{"compound": "GaTe", "system": "2D slab, uniaxial strain ε_yy = +6%, y in-plane and ⊥ shortest lattice vector", "method": "HSE06@PBE", "remark": "doubtful: the step to a band edge, which was taken from another method's bands, may not hold here", "computed electronic band gap [eV]": 1.63}
{"compound": "Cd4HgTe5", "space_group": "R3m", "system": "+1.6% biaxial strain in the (0001) plane, other dimensions held", "method": "Stillinger-Weber (force field)", "elastic strain energy [meV/atom]": 5.308, "average in-plane normal stress (+ tensile, − compressive) [GPa]": 1.520}
{"compound": "Co3Ni3Sn4S4", "space_group": "Cm", "system": "-1.6% biaxial strain in the (001) plane", "method": "DFT (LDA)", "DOS within ~0.4 eV of E_F [states/eV per atom]": 0.623}
{"compound": "rock-salt CaSe", "system": "strained +3.38% in shear between [001] and [110]", "method": "PBE+D3(BJ)", "elastic strain energy [meV/atom]": 2.449, "tangential stress [GPa]": 0.915}
{"compound": "Bi2MnS4", "system": "2D slab", "method": "DFT-PBEsol", "computed electronic band gap [eV]": 0.82}
{"compound": "trigonal WNbSe3Te", "space_group": "P3m1", "system": "+3% (0001) biaxial strain", "method": "DFT-PBE", "DOS within ~0.2 eV of E_F [states/eV per atom]": 0.555}
{"compound": "hexagonal Ni2PtFe", "space_group": "P-6m2", "method": "DFT-PBE", "net magnetization [Bohr magnetons per atom]": 1.07}
{"compound": "tetragonal Sc4YN5", "space_group": "I4/m", "method": "PET-MAD-S 1.6 (machine-learned potential)", "formation energy per atom [eV atom⁻¹]": -2.14}
{"compound": "cubic Co6IrMn4Si6", "space_group": "Im-3m", "method": "DFT-PBE", "volume [Å3/atom]": 12.2}
{"compound": "orthorhombic ZrGe2", "space_group": "Cmcm", "method": "rSCAN", "DOS within ~0.2 eV of E_F [states/eV per atom]": 0.234}
{"compound": "tetragonal NiPtSi2", "space_group": "P4mm", "method": "DFT-PBE", "DOS within ~0.2 eV of E_F [states/eV per atom]": 0.244, "mean Fermi velocity ⟨v_F⟩ [10⁵ m/s]": 5.811}
{"compound": "monoclinic Ge2Si", "space_group": "Pm", "method": "PET-MAD-S 1.6 (machine-learned potential)", "volume [Å3/atom]": 21.9}
{"compound": "monoclinic Zn2Cd5O7", "space_group": "C2/m", "method": "DFT-PBEsol", "formation energy per atom [eV atom⁻¹]": -1.12}
{"compound": "tetragonal AlCuNiRh", "space_group": "P4mm", "method": "MACE-MPA-0 (machine-learned potential)", "remark": "doubtful: it relaxed to a cell whose proportions differ from the given one's by over 8%; without LO-TO splitting", "maximum zone-center phonon frequency (no LO-TO splitting) [cm^-1]": 276}
{"compound": "α-quartz SiO2", "space_group": "P3221", "system": "+1% (0001) biaxial strain", "method": "non-SCC DFTB (tight binding)", "remark": "without LO-TO splitting", "maximum zone-center phonon frequency (no LO-TO splitting) [cm^-1]": 1183, "experimental value": "unstrained SiO2 (P3221): highest zone-centre phonon = 1157 cm⁻¹ (1.5 K, infrared reflectivity fit)"}
{"compound": "cubic Sn3ZrC4", "space_group": "P-43m", "system": "under uniaxial strain of +1.5% in the [001] direction, other dimensions fixed", "method": "DFT (LDA)", "computed direct band gap [eV]": 1.936}